Simulation summary

MgPb<sub>4</sub>S<sub>4</sub>Se (C2/m); PET-OMAD-S (machine-learned potential); formation enthalpy: -0.70 eV atom⁻¹
Li4Mg2Cd2BiSb3 (Fmm2); DFT-PBEsol; K<sub>0</sub>: 39 GPa
CdLa<sub>3</sub>O (Pm-3m), uniaxial [110] strain of +2%; optB88-vdW; V/N: 26.4 Å³/atom
Li3CeBi2 (P-3m1), +1.5% biaxial strain in the (10-10) plane, other dimensions held; DFT-PBEsol; highest spin moment of any atom: 0.967 Bohr magnetons; strain energy per atom: 3.031 meV atom⁻¹; average of the two in-plane principal stresses (tension taken as positive): 1.361 GPa
Ti<sub>3</sub>VO<sub>6</sub> (R3); r2SCAN+rVV10; formation enthalpy: -3.14 eV atom⁻¹
BaZnIn<sub>3</sub> (I4mm); DFT-PBEsol; basal-plane resistivity due to electron-phonon scattering at 300 K: 15.59 μΩ·cm; e-ph resistivity at 300 K (I ∥ c): 26.38 μΩ·cm; electron-phonon coupling strength λ: 0.394; average distance an electron travels between collisions at 300 K: 9.920 nm
WAs<sub>2</sub> (C2/m); DFT-PBEsol; V/N: 16.7 Å³/atom
Sr<sub>2</sub>PdCu (R3m); DFT-HSE06; lowest zone-centre optic mode frequency (negative when imaginary): 70.97 1/cm
ScBrI<sub>2</sub> (C2/m), at 1.5 GPa; MACE-MPA-0+D3(BJ) (machine-learned potential); V/N: 32.3 Å³/atom
ZrSnO<sub>4</sub> (I-4m2), biaxially strained by +2.4% in the (001) plane, cell otherwise fixed; TM; calculated band gap: 2.97 eV
Y<sub>3</sub>IrCu<sub>2</sub>Al<sub>3</sub> (P-62m); PET-OMat-S (machine-learned potential); K<sub>0</sub>: 86 GPa
NbFePtPd (I-4m2); LDA (VWN); magnetic moment: 0.46 μ_B/atom
NbIrCu<sub>4</sub> (F-43m); DFT (LDA); formation enthalpy: -0.14 eV atom⁻¹
Ti<sub>3</sub>ZnN<sub>2</sub> (P6<sub>3</sub>/mmc); r2SCAN+D3(BJ); electronic density of states near the Fermi level (within about 0.4 eV): 0.490 states/eV per atom
Ge<sub>3</sub>C<sub>5</sub> (P1); DFT-r2SCAN (remark: without LO-TO splitting); highest Γ-point phonon frequency: 1399 1/cm
2H-ZnS, uniaxial [11-20] strain of -1.2%; DFT-r2SCAN; calculated band gap: 2.75 eV; vs experiment: unstrained ZnS (2H, P63mc): band gap = 3.91 eV (2 K, gap at Gamma)
fcc Cu, biaxial ε<sub>∥</sub> = +1%, (110) plane; PET-OMat-S (machine-learned potential); strain energy per atom: 1.765 meV atom⁻¹; average of the two in-plane principal stresses (tension taken as positive): 2.374 GPa
Sc5Al3N8 (R-3m); PET-MAD-S 1.6 (machine-learned potential); C<sub>44</sub>: 156.8 GPa; VRH Poisson's ratio: 0.195; longitudinal sound speed in the polycrystalline material: 10.10 km/s; polycrystalline shear wave velocity: 6.215 km/s; Θ<sub>D</sub> (elastic): 943.5 K
Rb2TlAsO4 (Imm2); mBEEF; V/N: 21.3 Å³/atom
Zr<sub>4</sub>AuAlN<sub>2</sub> (P-6m2); DFT-r2SCAN; formation enthalpy: -1.21 eV atom⁻¹
Cu<sub>2</sub>SiS<sub>3</sub> (Imm2), biaxial ε<sub>∥</sub> = -2.25%, (010) plane; DFT (LDA); strain energy per atom: 10.05 meV atom⁻¹; average of the two in-plane principal stresses (tension taken as positive): -4.184 GPa
Ga3AlN2P2 (Cmm2); DFT-r2SCAN; formation enthalpy: -0.47 eV atom⁻¹
TlScF6 (R-3), +3.6% uniaxial strain along [0001]; WC; strain energy per atom: 2.662 meV atom⁻¹; uniaxial stress σ (positive in tension): 1.178 GPa
Nb<sub>4</sub>Rh (I4/m); r2SCAN+SOC; calculated band gap: 0.00 eV
BeMg<sub>4</sub>S<sub>3</sub>Te<sub>2</sub> (R3m); AM05; CBM effective mass: 0.25 m_0
Ga<sub>2</sub>S<sub>2</sub>Te (Cc); PET-MAD-S 1.6 (machine-learned potential); K<sub>0</sub>: 31 GPa
InAu<sub>5</sub>Al (P4/mmm); PET-OMat-S (machine-learned potential); Voigt–Reuss–Hill shear modulus: 17.31 GPa; Hill Young's modulus E<sub>H</sub>: 49.24 GPa; C<sub>11</sub>: 132.1 GPa; C<sub>12</sub>: 82.27 GPa; C<sub>13</sub>: 95.49 GPa; C<sub>33</sub>: 144.5 GPa
HfMoS3Te (P3m1), -0.8% biaxial strain in the (0001) plane; r2SCAN+rVV10; electronic density of states near the Fermi level (within about 0.2 eV): 0.292 states/eV per atom; strain energy per atom: 1.854 meV atom⁻¹; average of the two in-plane principal stresses (tension taken as positive): -1.743 GPa
La3H3I2ClBr3 (Cm); r2SCAN+D3(BJ); hole effective mass m<sub>h</sub>* harmonically averaged over directions: 2.191 m_0
rock-salt CdSe, biaxially strained by +2.4% in the (110) plane, cell otherwise fixed; AM05; electronic density of states near the Fermi level (within about 0.2 eV): 0.320 states/eV per atom; mean Fermi velocity ⟨v<sub>F</sub>⟩: 3.914 10⁵ m/s; strain energy per atom: 10.46 meV atom⁻¹; average of the two in-plane principal stresses (tension taken as positive): 3.241 GPa
ordered In<sub>0.4</sub>Al<sub>0.6</sub>N (R3m), at 10 GPa; DFT-PBEsol (remark: doubtful); static dielectric constant κ: 9.8
magnetite (Fe<sub>3</sub>O<sub>4</sub>) (Fd-3m), uniaxial [001] strain of -3%; DFT-HSE06; V/N: 10.7 Å³/atom; vs experiment: unstrained Fe3O4 (Fd-3m): volume = 10.56 Å³/atom (diffraction)